Calculated properties

Pb6CdSe7 (space group R-3m), on the lattice of Pb6ZnSe7 by GGA-PBEsol (remark: doubtful: the gap is so narrow that the bands may be crossed or inverted) -> calculated bandgap 0.14 eV
zirconium silicate (space group P4/nbm, #125) by GW (G0W0 from PBE) -> calculated bandgap 5.11 eV [lab value: ZrSiO4 (I41/amd): band gap = 7.1 eV (estimate from synchrotron-excited luminescence spectra)]
Sc2Ge2Te5 (space group P-3m1, #164) by B3LYP -> calculated bandgap 1.61 eV
K6TaNbO16 (space group C2, #5), -3% biaxial strain in the (001) plane, other dimensions held by HSE06@PBE -> calculated bandgap 5.25 eV
CaBe2As2 (space group P-3m1, #164) by r²SCAN -> calculated bandgap 0.97 eV
ordered Ge0.75Si0.25 (space group P3m1, #156), -1.5% biaxial strain in the (0001) plane by GFN1-xTB (tight binding) -> calculated bandgap 0.00 eV
KZrPBr2 (space group P-6m2) by GGA-PBEsol -> calculated bandgap 0.28 eV
HCdOCl (space group P63mc, #186) by GW (G0W0 from PBE) -> calculated bandgap 4.26 eV
Ca4AsI5 (space group I4/mmm, #139) by PBE+D3(BJ) -> calculated bandgap 1.91 eV
low kalsilite (KAlSiO4) by LDA -> calculated bandgap 4.26 eV
Be2RuPt (space group P4/mmm, #123), at 6 GPa by r2SCAN+rVV10 -> calculated bandgap 0.00 eV
tetragonal hafnium oxide, +2% uniaxial strain along [001], other dimensions held by GGA-PBEsol -> calculated bandgap 4.66 eV [lab value: unstrained HfO2 (P21/c): band gap = 5.9 eV]
Li2PbNAs (space group P4/mmm, #123), -0.5% biaxial strain in the (001) plane by WC -> calculated bandgap 0.00 eV
CsPbBr2Cl (space group P4/mmm, #123), -1% biaxial strain in the (110) plane by HSE -> calculated bandgap 1.80 eV [lab value: unstrained CsPbBr2Cl (phase not stated): band gap = 2.57 eV (polycrystal)]
Ru2CoNi (space group P4/mmm, #123) by rSCAN -> calculated bandgap 0.00 eV
W2Mo5N7 (space group P-6m2), -2.25% biaxial strain in the (0001) plane, other dimensions held by GGA-PBE -> calculated bandgap 0.00 eV